formula & symmetry & case & theory & remark & result & observed \\
\hline
chromatite (CaCrO$_4$) & - & under biaxial strain of -0.75% in the (001) plane & mBJ & doubtful & hole eff. mass (directional harmonic avg.) 6.088 m_e & - \\
SiGe & P6$_3$mc & using the SiSn cell parameters & MACE-MPA-0 (machine-learned potential) & - & G$_H$ 28.27 GPa; Hill-averaged Young's modulus 62.21 GPa; second-order elastic constant C$_{11}$ 61.40 GPa; second-order elastic constant C$_{12}$ 7.70 GPa; second-order elastic constant C$_{13}$ 4.41 GPa; second-order elastic constant C$_{33}$ 78.55 GPa & - \\
LiBi$_2$NbO$_6$ & Pm & under biaxial strain of +3% in the (010) plane & HSE06@PBE & - & theoretical band-gap energy 3.6 eV & - \\
W$_2$S$_3$Se & Cm & -1.5% uniaxial deformation along [010] & HSE06@PBE & - & theoretical smallest direct gap 1.960 eV & - \\
InAlN$_2$ & P3m1 & - & MACE-MPA-0 (machine-learned potential) & - & atomic volume 13 Å³/atom & - \\
Cd8SSe4Te3 & P3m1 & +0.5% biaxial strain in the (0001) plane & Stillinger-Weber (force field) & - & atomic volume 30 Å³/atom & - \\
Zr$_3$Si$_2$O$_{10}$ & C2/m & - & PBEsol & - & CBM effective mass 1.36 m_e & - \\
MgCu2SiS4 & Pmn21 & - & LDA & - & theoretical smallest direct gap 1.833 eV & band gap = 3.2 eV (powder, UV/Vis/NIR diffuse reflectance) \\
CsSnBr3 & Pm-3m & on the lattice of CsSnI3 & PBE+SOC & - & Poisson's ratio from the Hill-averaged bulk and shear moduli 0.192; polycrystalline longitudinal sound velocity 2.042 km s⁻¹; isotropic aggregate V$_S$ 1.261 km s⁻¹; elastic-constant Debye temperature T$_D$ 112.3 K & - \\
Mg$_2$Cd$_2$Zn$_3$S$_7$ & R3m & - & PBE & - & enthalpy of formation -0.9 eV/atom & - \\
ZrSnTe$_4$ & - & ultrathin sheet & PBE & - & D(E) averaged from about 0.2 eV below to about 0.2 eV above E$_F$ 0.323 states/eV per atom & - \\
W2TaSi6 & C2/m & - & LDA & - & theoretical band-gap energy 0.0 eV & - \\
SiGe$_5$N$_8$ & Pm & under biaxial strain of -0.75% in the (010) plane & r²SCAN & - & atomic volume 12 Å³/atom & - \\
WMoS$_4$ & Pmma & - & GFN1-xTB (tight binding) & doubtful: it relaxed to a cell whose proportions differ from the given one's by over 8% & hole eff. mass (directional harmonic avg.) 0.811 m_e & - \\
Ta$_4$C$_3$N & Fmm2 & - & WC & - & theoretical band-gap energy 0.0 eV & - \\
InGaTe$_2$ & I4/mcm & under biaxial strain of +3.6% in the (001) plane & r²SCAN & without LO-TO splitting & top zone-centre optical mode 222 1/cm & - \\
CoNiGeSi & P2$_1$ & under biaxial strain of -1% in the (010) plane & LDA & - & theoretical band-gap energy 0.0 eV & - \\
ZnGeO$_2$ & Pnma & - & rev-vdW-DF2 & - & calculated density 4.414 g cm⁻³; average nearest-neighbor distance 1.986 Å; lattice parameter along the a axis 5.611 Å; cell length b 4.065 Å; c-axis length 11.22 Å; average nearest-neighbor distance at the 4-coordinate Zn site 2.034 Å & - \\
GaInAsSb & P3m1 & - & PBEsol & - & enthalpy of formation -0.2 eV/atom & - \\
GaIn$_2$PAs$_2$ & I-4m2 & - & PBE & - & enthalpy of formation -0.3 eV/atom & - \\
Gd$_3$Ni$_7$B$_2$ & P6$_3$/mmc & - & PBE+U & - & maximum local spin moment 6.940 μ_B & - \\
Mg$_4$ZrHfO$_8$ & C2/m & - & SevenNet-l3i5 (machine-learned potential) & without LO-TO splitting & top zone-centre optical mode 642 1/cm & - \\
CrH$_2$ & Fm-3m & - & PBEsol & not the ground state & calculated density 5.402 g cm⁻³; average nearest-neighbor distance 1.754 Å; lattice parameter along the a axis 4.050 Å; average nearest-neighbor distance at the 8-coordinate Cr site 1.754 Å & - \\
TaVC$_2$ & P4/mmm & - & r²SCAN & - & atomic volume 10 Å³/atom & - \\